Simulation summary

compound, symmetry, system, method, remark, cell volume per atom [A^3/atom], measured
orthorhombic Ti2ZrBa3O9, Pmm2, -2.4% [010] uniaxial strain, rigid-ion Morse (force field), doubtful, 13.4, -
cubic CrNaLi2F6, Fm-3m, -, DFT (PBE), -, 13.4, -
tetragonal In3P2As, I-4m2, -, GFN1-xTB (tight binding), -, 27.0, -
WSnSe4, P-6m2, -2.4% biaxial strain in the (0001) plane, DFT-LDA, -, 21.6, -
trigonal diantimony trisulfide, P-3m1, -, PET-OMat-S+D3(BJ) (machine-learned potential), -, 24.1, "Sb2S3 (Pnma): volume = 24.33 Å³/atom (225 K, diffraction)"
monoclinic ordered Zr0.25Ti0.75Si, Pm, under biaxial strain of +1% in the (001) plane, r2SCAN meta-GGA, -, 15.7, -
AuGaF4, Cmmm, -, PBE+D3(BJ), -, 15.2, -
trigonal Al2Ni2CoTi, P3m1, under biaxial strain of +3% in the (0001) plane, DFT (PBE), -, 13.0, -
alpha-Ti, P63/mmc, -, SevenNet-l3i5 (machine-learned potential), -, 17.4, volume = 17.64 Å³/atom (diffraction)
rhombohedral MgBaC2O6, R-3c, -, PET-OMAD-S (machine-learned potential), -, 12.2, MgBaC2O6 (R32): volume = 12.19 Å³/atom (diffraction)
tetragonal HfZrCa2O6, I4/m, -, SevenNet-l3i5 (machine-learned potential), -, 13.4, -
double perovskite InCs2SbBr6, -, under biaxial strain of -2% in the (111) plane, PET-OMat-S (machine-learned potential), -, 41.5, -
tetragonal Ni9PtFe2, P4/mmm, under biaxial strain of +1% in the (001) plane, MACE-MPA-0 (machine-learned potential), -, 11.6, -
orthorhombic Hf2SnBaO6, Pmm2, -, SevenNet-0 (machine-learned potential), -, 14.8, -
orthorhombic Zr2HfPb3O9, Cmmm, -, SevenNet-0 (machine-learned potential), -, 14.8, -
tetragonal ordered Cs0.25Rb0.75Au, P4/mmm, "P4/mmm ordering, 50% unlike pairs", DFT-LDA, -, 30.8, -
stannite-type CZGeS, -, -, DFT (PBEsol), -, 18.3, -
cubic niobium monoarsenide, Fm-3m, -, PET-OMAD-S (machine-learned potential), -, 17.9, NbAs (I41md): volume = 17.39 Å³/atom (diffraction)
trigonal Zn2Cd2S3Se, P3m1, +1% [0001] uniaxial strain, PBE+D4, -, 23.2, -
cubic NiTlCs2F6, Fm-3m, -, PET-OMat-S (machine-learned potential), -, 18.3, -
monoclinic ordered PdSi0.25Ge0.75, P21/m, at p = 3 GPa, r2SCAN meta-GGA, -, 15.5, -
monoclinic ordered MoS1.75Se0.25, Pm, -, PBE+D3(BJ), -, 17.6, -
trigonal ordered CuCl0.5I0.5, P3m1, -, PET-MAD-S 1.6 (machine-learned potential), -, 23.3, -
rhombohedral lanthanum iron oxide, -, treated as non-magnetic, optB86b-vdW, -, 11.1, "LaFeO3 (Pnma): volume = 12.10 Å³/atom (50 K, diffraction)"